Calculated properties

We ran PBEsol on Cu2MnGaSe4 (I-4) (+1.6% biaxial strain in the (001) plane, other dimensions held) and found that its density of states within about 0.2 eV of the Fermi level is 0.360 states/eV per atom, its spin polarisation near the Fermi level is 97.99 % and its largest spin moment on one atom is 4.110 μB.
We ran PET-OMat-S (machine-learned potential) on YFeTe3 (Pm-3m) and found that its volume is 27.5 Å³/atom.
When Al2 Co4 Nb1 Ti1 (Pmm2) (-1% uniaxial strain along [001]) is calculated with PBEsol, the volume is 12.5 Å³/atom.
When Cd4 Pb1 S4 Se1 (I-4m2) is calculated with PET-OMAD-S (machine-learned potential), the volume is 27.2 Å³/atom.
When CoPt3Ni4Si8 (Pm) is calculated with LDA (remark: doubtful: it includes the strain energy of another functional's geometry), the energy of formation is -0.64 eV/atom.
We ran PET-OMat-S (machine-learned potential) on TiTaAl6 (C2/m) (remark: without LO-TO splitting) and found that its top optical phonon is 342 cm-1.
When B1 In4 Sb5 (Cm) is calculated with PBE, the density is 5.572 g/cm³, the mean distance to the nearest neighbour is 2.646 Å, the lattice constant a is 14.84 Å, the lattice constant b is 4.471 Å, the lattice constant c is 11.04 Å and the β of the conventional cell is 118.6 °.
We ran PBE on In1 N1 (P63/mmc) and found that its energy of formation is 0.48 eV/atom. As measured, In1 N1 (wurtzite, P63mc) has a formation enthalpy of -17.6 kJ/mol (298 K).
When S3 W1 (Pm-3m) is calculated with TPSS, the volume is 25.6 Å³/atom.
When CdMnO2 (R-3m) (+2.25% biaxial strain in the (0001) plane, other dimensions held) is calculated with PBE (remark: not the ground state), the mean distance to the nearest neighbour is 2.310 Å, the shortest distance from Mn to its first shell of neighbours is 2.269 Å and the longest distance from Mn to its first shell of neighbours is 2.269 Å.
We ran LDA on an isolated sheet of I1 In1 and found that its ionization energy is 4.82 eV.
When Fe3 O6 Ti1 (R3) (+2% biaxial strain in the (0001) plane) is calculated with PBE, the net moment is 0.40 μB/atom.
We ran PET-OMat-S+D3(BJ) (machine-learned potential) on tetragonal LaOCl and found that its bulk modulus is 76 GPa.
We ran PET-OMAD-S (machine-learned potential) on Pb5Sn5S6Te4 (Cm) (+2.4% biaxial strain in the (100) plane) and found that its energy relative to the unstrained cell is 9.303 meV/atom and its mean in-plane stress, positive in tension is 2.062 GPa.
When ZrTaNb4N6 (P3m1) (at 20 GPa) is calculated with PBE, the lattice constant a is 3.088 Å, the lattice constant c is 15.06 Å, the density is 9.716 g/cm³, the mean distance to the nearest neighbour is 2.170 Å, the shortest distance from Zr to its first shell of neighbours is 2.221 Å and the longest distance from Zr to its first shell of neighbours is 2.241 Å.
We ran PET-OMAD-S+D3(BJ) (machine-learned potential) on zinc-blende CdTe (-1% uniaxial strain along [111]) (remark: without LO-TO splitting) and found that its top optical phonon is 155 cm-1. In the lab, unstrained CdTe (F-43m) shows a highest zone-centre phonon of 141 cm⁻¹ (Raman scattering).
We ran LDA on Mo1 Se8 Ta1 W2 (Pmm2) (+2% biaxial strain in the (010) plane) (remark: doubtful) and found that its density of states within about 0.4 eV of the Fermi level is 0.254 states/eV per atom.
We ran r2SCAN on InBNSb (Cm) and found that its density of states within about 0.2 eV of the Fermi level is 0.404 states/eV per atom and its mean Fermi velocity is 5.822 10⁵ m/s.
We ran PET-OMat-S (machine-learned potential) on alpha-Si3N4 (+1.5% biaxial strain in the (0001) plane) and found that its volume is 10.9 Å³/atom. When unstrained Si3N4 (P31c) is measured, the volume is 10.49 Å³/atom (diffraction).
We ran PBEsol on N2 O1 Zr2 (I4/mmm) and found that its energy of formation is -2.19 eV/atom.
When Rb2FBr (P4/mbm) is calculated with PBE+D3(BJ), the calculated smallest direct gap is 3.812 eV.
We ran HSE06@PBE on S1 Se2 Zn3 (Cmc21) (-4.5% biaxial strain in the (100) plane) and found that its calculated smallest direct gap is 2.796 eV.
We ran PBEsol on rock-salt BaSe (Fm-3m) (at 1 GPa) and found that its hole mass (harmonic mean over directions) is 0.453 m_e and its melting point is 2289 K. Experimentally, BaSe (Fm-3m) at ambient pressure has a melting point of 2053 K.
When Ge3 S5 Se1 (P3m1) is calculated with PBE+D3(BJ), the shear modulus (Hill average) is 23.19 GPa, the Young's modulus (Hill average) is 58.27 GPa, the elastic constant C11 is 136.5 GPa, the elastic constant C12 is 48.10 GPa, the elastic constant C13 is 13.44 GPa and the elastic constant C33 is 32.88 GPa.